First-principles data

Within rVV10, ordered La2Te1.5Se0.5S (Pm) is found to have a volume of 35.0 Å³ per atom.

Within DFT (r2SCAN), MgCdPt2O6 (R3) is found to have a volume of 11.2 Å³ per atom.

Rh2PtIn (P4/mmm) was studied in N12, where its volume equals 15.4 Å³ per atom.

KNaCdSnS4 (I-4) was studied in SCAN, where its volume equals 26.5 Å³ per atom.

In5Al2As7 (R3m) was studied in PET-OMat-S (machine-learned potential), where its volume equals 27.8 Å³ per atom.

Within DFT-PBEsol, fluorite-type ErH2 ((110) in-plane biaxial strain of +1%) is found to have a volume of 11.5 Å³ per atom. When unstrained ErH2 (Fm-3m) is measured, the volume is 11.20 Å³/atom (diffraction).

Within LAK, HfZrN2 (P-3m1) is found to have a volume of 12.1 Å³ per atom.

NiGe (P4/nmm) was studied in SevenNet-l3i5 (machine-learned potential), where its volume equals 13.3 Å³ per atom. In experiments on NiGe (Pnma), the volume is 13.40 Å³/atom (diffraction).

Mg6SO3Se2 (P1) was studied in DFT (r2SCAN), where its volume equals 17.3 Å³ per atom.

Within rigid-ion Morse (force field), LN-type ZnSnO3 (+3% uniaxial strain parallel to [1-100]) is found to have a volume of 11.2 Å³ per atom.

ordered ZrPtSe3.5Te0.5 (P3m1) (+1% uniaxial strain parallel to [1-100]) was studied in rVV10, where its volume equals 24.8 Å³ per atom.

Within GAM, CaCdAsH (P63mc) (+1% uniaxial strain parallel to [11-20]) is found to have a volume of 22.0 Å³ per atom.

Within DFT-PBEsol, ordered Mg0.25Zn0.5Cd0.25Te (Pm) is found to have a volume of 30.8 Å³ per atom.

Within DFT (r2SCAN), BaSrZnAs2 (Cmc21) is found to have a volume of 28.9 Å³ per atom.

zinc-blende ZnSe (F-43m) (+3% uniaxial strain along [001]) was studied in DFT-PBEsol, where its volume equals 22.5 Å³ per atom. In the lab, unstrained ZnSe (F-43m) shows a volume of 22.76 Å³/atom (diffraction).

Ga2Al2NP3 (C2) was studied in vdW-DF3-opt2, where its volume equals 17.7 Å³ per atom.

rocksalt ZrN (Fm-3m) was studied in MACE-MPA-0 (machine-learned potential), where its volume equals 12.2 Å³ per atom. In experiments on it, the volume is 11.99 Å³/atom (diffraction).

Within PET-OMAD-S+D3(BJ) (machine-learned potential), ordered W0.75Mo0.25STe (P3m1) ((0001) in-plane biaxial strain of -3%) is found to have a volume of 18.7 Å³ per atom.

Within PET-OMat-S (machine-learned potential), WRuIr2 (P4/mmm) is found to have a volume of 14.6 Å³ per atom.

CdNi (R-3m) was studied in optB86b-vdW, where its volume equals 15.4 Å³ per atom. Experimentally, CdNi (Fd-3m) has a volume of 15.41 Å³/atom (293 K, diffraction).

ordered RbAuSe0.5Te0.25S0.25 (Imm2) (pressurized to 6 GPa) was studied in DFT-PBEsol, where its volume equals 25.8 Å³ per atom.

Ca2La4Pd3Pt3 (I4/mmm) was studied in PET-MAD-S 1.6 (machine-learned potential), where its volume equals 23.1 Å³ per atom.

Ba2Mg3Ge (R-3m) was studied in DFT (LDA), where its volume equals 27.9 Å³ per atom.

Within rVV10, Ti2W3S4Se6 (P3m1) is found to have a volume of 20.6 Å³ per atom.

Al2Ga2SnAs2Se (C2) was studied in hybrid DFT (HSE06), where its volume equals 25.0 Å³ per atom.

MnP-type PtSi ((100) in-plane biaxial strain of -1.5%) was studied in SevenNet-l3i5 (machine-learned potential), where its volume equals 15.2 Å³ per atom. When unstrained PtSi (Pnma) is measured, the volume is 14.79 Å³/atom (diffraction).

Within PET-OMat-S (machine-learned potential), Ti2N (Pmmn) is found to have a volume of 12.6 Å³ per atom. Measurements on Ti2N (I41/amd) find a volume of 12.58 Å³/atom (diffraction).

rutile PbO2 was studied in r2SCAN+SOC, where its volume equals 14.1 Å³ per atom. In the lab, it shows a volume of 13.88 Å³/atom (diffraction).

CoCu (Pm-3m) was studied in EAM (force field), where its volume equals 11.7 Å³ per atom.

Au2In2BiSb (P-4m2) ((001) in-plane biaxial strain of +3%) was studied in PET-OMat-S (machine-learned potential), where its volume equals 27.1 Å³ per atom.

Within DFT (r2SCAN), KCu2SbSe4 (I-42m) is found to have a volume of 26.4 Å³ per atom.

Within DFT (r2SCAN), RaAs2O6 (P-31m) is found to have a volume of 14.0 Å³ per atom.